According to PET-OMat-S (machine-learned potential), intermetallic W4Cr (#166) has a GH of 126.9 GPa, a Hill-averaged Young's modulus of 329.9 GPa, an elastic constant C11 of 443.4 GPa, an elastic constant C12 of 190.0 GPa, an elastic constant C13 of 191.5 GPa and an elastic constant C33 of 442.6 GPa.

At the PET-OMat-S (machine-learned potential) level, the cadmium cobalt selenide Cd3CoSe4 (#38) shows a GH of 17.54 GPa, a Hill-averaged Young's modulus of 46.63 GPa, a maximum zone-centre vibrational frequency of the computational cell of 212.8 cm⁻¹, a νH of 0.330, a longitudinal sound velocity vl (polycrystalline) of 3.588 km/s and a polycrystalline shear wave velocity of 1.810 km/s.

At the MACE-MPA-0 (machine-learned potential) level, Ni2GeSi (#26) shows a GH of 66.94 GPa and a Hill-averaged Young's modulus of 174.5 GPa.

At the PET-MAD-S 1.6 (machine-learned potential) level, the yttrium scandium aluminum nitride YScAlN3 (#156) shows a GH of 121.5 GPa, a Hill-averaged Young's modulus of 300.0 GPa, an elastic constant C11 of 355.9 GPa, an elastic constant C12 of 124.5 GPa, an elastic constant C13 of 78.60 GPa and an elastic constant C33 of 422.7 GPa.

According to SevenNet-l3i5 (machine-learned potential), the aluminum niobium nitride Al3Nb3N8 (#6) has a GH of 42.03 GPa, a Hill-averaged Young's modulus of 112.6 GPa, a maximum zone-centre vibrational frequency of the computational cell of 877.7 cm⁻¹, a νH of 0.340, a longitudinal sound velocity vl (polycrystalline) of 6.510 km/s and a polycrystalline shear wave velocity of 3.207 km/s.

According to PBE, zinc-blende HgSe (F-43m) (remark: doubtful) has a GH of 12.71 GPa, a Hill-averaged Young's modulus of 34.72 GPa, an elastic constant C11 of 51.70 GPa, an elastic constant C12 of 38.77 GPa, an elastic constant C44 of 19.93 GPa and a νH of 0.366. In experiments on it, the shear modulus is 14.8 GPa (isotropic average of measured elastic constants), the C11 is 62.2 GPa (ultrasonic wave velocities), the C12 is 44 GPa (cubic), the C44 is 22.7 GPa (ultrasonic wave velocities) and the Poisson's ratio is 0.361 (isotropic average of measured elastic constants).

At the PET-OMat-S (machine-learned potential) level, Sc4AlGaN6 (Cmmm) shows a GH of 140.3 GPa, a Hill-averaged Young's modulus of 339.1 GPa, a maximum zone-centre vibrational frequency of the computational cell of 674.4 cm⁻¹, a formation energy referenced to the I4/mmm phases of Sc2GaN3 and Sc2AlN3 of 1.891 meV atom⁻¹, a νH of 0.208 and a longitudinal sound velocity vl (polycrystalline) of 9.111 km/s.

At the rigid-ion Morse (force field) level, perovskite MgGeO3 (Pnma) shows a GH of 125.9 GPa, a Hill-averaged Young's modulus of 317.0 GPa, a νH of 0.259, a longitudinal sound velocity vl (polycrystalline) of 8.692 km/s, a polycrystalline shear wave velocity of 4.957 km/s and a Debye temperature from elastic constants of 777.4 K. Measurements on MgGeO3 (ilmenite structure, R-3) find a longitudinal speed of sound of 7.97 km/s (polycrystal) and a transverse speed of sound of 4.21 km/s (polycrystal).

According to r2SCAN, the palladium platinum sulfide Pd3PtS4 (#69) has a GH of 24.62 GPa, a Hill-averaged Young's modulus of 69.07 GPa, a formation energy referenced to the P42/mmc phases of PtS and PdS of -1.176 meV atom⁻¹, a νH of 0.403, a longitudinal sound velocity vl (polycrystalline) of 4.614 km/s and a polycrystalline shear wave velocity of 1.863 km/s.

According to PBEsol, Mg4Sn3SiN8 (P3m1) (remark: doubtful) has a GH of 61.21 GPa, a Hill-averaged Young's modulus of 158.7 GPa, an elastic constant C11 of 228.6 GPa, an elastic constant C12 of 102.9 GPa, an elastic constant C13 of 74.09 GPa and an elastic constant C33 of 212.0 GPa.

According to SevenNet-l3i5+D3(BJ) (machine-learned potential), Mg4Ti2SiGeO12 (#146) has a GH of 88.10 GPa, a Hill-averaged Young's modulus of 227.4 GPa, an elastic constant C11 of 342.5 GPa, an elastic constant C12 of 154.9 GPa, an elastic constant C13 of 95.42 GPa and an elastic constant C33 of 276.0 GPa.

According to PET-OMat-S (machine-learned potential), In4PSb2As (#6) has a GH of 23.27 GPa, a Hill-averaged Young's modulus of 59.28 GPa, a maximum zone-centre vibrational frequency of the computational cell of 279.1 cm⁻¹, a formation energy referenced to the Pmm2 phases of In4PSb3 and In4PAs3 of 3.672 meV atom⁻¹, a νH of 0.274 and a Vickers hardness HV from an empirical formula of 3.513 GPa.